Crystal & Symmetry & System & Theory & Remark & Result & measured \\
\hline
LaYH6O6 & P-6 & (0001) plane strained biaxially by +2.4% & MS2 & - & directional harmonic mean hole mass ⟨1/mh*⟩⁻¹ 1.086 m₀; strain energy 2.639 meV atom⁻¹; mean biaxial stress (tension positive) 2.368 GPa & - \\
hexagonal La2O3 & - & -4.5% biaxial strain parallel to (11-20), zero out-of-plane strain & DFT (PBEsol) & - & directional harmonic mean hole mass ⟨1/mh*⟩⁻¹ 1.248 m₀; strain energy 60.50 meV atom⁻¹; mean biaxial stress (tension positive) -14.62 GPa & - \\
W2Se3S & Cm & +3% biaxial strain in the (100) plane & GFN1-xTB (tight binding) & - & directional harmonic mean hole mass ⟨1/mh*⟩⁻¹ 0.568 m₀; strain energy 20.46 meV atom⁻¹; mean biaxial stress (tension positive) 5.721 GPa & - \\
Sr2PbTiO6 & P4mm & - & DFT (PBEsol) & - & directional harmonic mean hole mass ⟨1/mh*⟩⁻¹ 1.478 m₀; total energy with respect to the P4/mmm structure -19.59 meV atom⁻¹ & - \\
AlB7N8 & Cm & at 4 GPa & PBE+D3(BJ) & doubtful & directional harmonic mean hole mass ⟨1/mh*⟩⁻¹ 1.073 m₀ & - \\
ZnSnO3 & R3c & (0001) plane strained biaxially by +3% & DFT (r2SCAN) & doubtful & directional harmonic mean hole mass ⟨1/mh*⟩⁻¹ 3.626 m₀ & - \\
GeBiSbTe4 & - & sheet, +0.5% biaxial strain in its plane & GLLB-SC & - & directional harmonic mean hole mass ⟨1/mh*⟩⁻¹ 0.451 m₀ & - \\
Sc2InAl2N5 & I4/mmm & under uniaxial strain of -1% in the [001] direction & DFT (PBEsol) & - & directional harmonic mean hole mass ⟨1/mh*⟩⁻¹ 0.333 m₀; strain energy 1.028 meV atom⁻¹; longitudinal stress in uniaxial tension (+) or compression (−) -3.058 GPa & - \\
Y2TaNbO8 & P2 & at 8 GPa & GLLB-SC & - & directional harmonic mean hole mass ⟨1/mh*⟩⁻¹ 2.083 m₀ & - \\
CuAu-ordered GaAlN2 & P-4m2 & - & PBE+D3(BJ) & - & directional harmonic mean hole mass ⟨1/mh*⟩⁻¹ 0.510 m₀; Hill shear modulus 111.4 GPa; Young's modulus (Voigt–Reuss–Hill average) 279.2 GPa; stiffness matrix element C11 373.0 GPa; stiffness matrix element C12 49.77 GPa & - \\
SiGeO4 & F-43m & - & PBE+U & doubtful & directional harmonic mean hole mass ⟨1/mh*⟩⁻¹ 1.742 m₀ & - \\
PdTe2 & - & ultrathin sheet, +2% in-plane biaxial strain & DFT (r2SCAN) & - & directional harmonic mean hole mass ⟨1/mh*⟩⁻¹ 0.906 m₀; strain energy 6.384 meV atom⁻¹; mean in-plane stress (σxx + σyy)/2 (negative in compression) 0.797 N/m & - \\
Ge5Si7 & P3m1 & - & PBE+D2 & - & directional harmonic mean hole mass ⟨1/mh*⟩⁻¹ 0.177 m₀ & - \\
orthorhombic MgSiN2 & - & (010) plane strained biaxially by +1% & DFT (r2SCAN) & - & directional harmonic mean hole mass ⟨1/mh*⟩⁻¹ 1.433 m₀; strain energy 2.012 meV atom⁻¹; mean biaxial stress (tension positive) 3.054 GPa & - \\
HfZr3O8 & Pm & - & DFT (PBE) & - & directional harmonic mean hole mass ⟨1/mh*⟩⁻¹ 2.205 m₀ & - \\
NiV2O6 & - & ultrathin sheet, +1% in-plane biaxial strain & DFT (PBEsol) & - & directional harmonic mean hole mass ⟨1/mh*⟩⁻¹ 2.432 m₀; largest local magnetic moment (spin contribution) 1.457 μB; strain energy 0.468 meV atom⁻¹; mean in-plane stress (σxx + σyy)/2 (negative in compression) 0.739 N/m & - \\
Zr2SSe3 & C2 & at the lattice parameters of Sn2SSe3 & DFT (PBE) & - & directional harmonic mean hole mass ⟨1/mh*⟩⁻¹ 1.678 m₀ & - \\
cubic HfO2 & Fm-3m & - & DFT (PBEsol) & - & directional harmonic mean hole mass ⟨1/mh*⟩⁻¹ 0.706 m₀; Hill shear modulus 120.7 GPa; Young's modulus (Voigt–Reuss–Hill average) 315.4 GPa; stiffness matrix element C44 72.49 GPa; polycrystalline shear wave velocity 3.305 km/s & HfO2 (P21/c): shear modulus = 109.2 GPa (powder, sonic resonance at room temperature); HfO2 (monoclinic, P21/c): Young's modulus = 240 GPa (298 K) \\
Ba2ZrSnO6 & P4/mmm & - & vdW-DF-cx & doubtful & directional harmonic mean hole mass ⟨1/mh*⟩⁻¹ 1.138 m₀ & - \\
3C-SiC & F-43m & +2.4% shear, axes [001] and [110] & DFT (r2SCAN) & - & directional harmonic mean hole mass ⟨1/mh*⟩⁻¹ 0.498 m₀; strain energy 4.849 meV atom⁻¹; tangential stress 6.266 GPa & unstrained SiC (3C, F-43m): hole mass = 0.45 m_e \\
perovskite KMgF3 & - & - & DFT (r2SCAN) & doubtful & directional harmonic mean hole mass ⟨1/mh*⟩⁻¹ 2.491 m₀ & - \\
NaNbO3 & Amm2 & under uniaxial strain of -2% in the [010] direction & DFT (PBE) & doubtful & directional harmonic mean hole mass ⟨1/mh*⟩⁻¹ 1.605 m₀ & - \\
Sc2GaAlO6 & Cm & uniaxial ε_[100] = +1.5%, ε⊥ = 0 & optB88-vdW & doubtful & directional harmonic mean hole mass ⟨1/mh*⟩⁻¹ 2.411 m₀ & - \\
MgCdZn4S6 & R3m & -0.5% biaxial strain in the (11-20) plane & DFT (LDA) & - & directional harmonic mean hole mass ⟨1/mh*⟩⁻¹ 0.551 m₀; strain energy 0.463 meV atom⁻¹; mean biaxial stress (tension positive) -0.624 GPa & - \\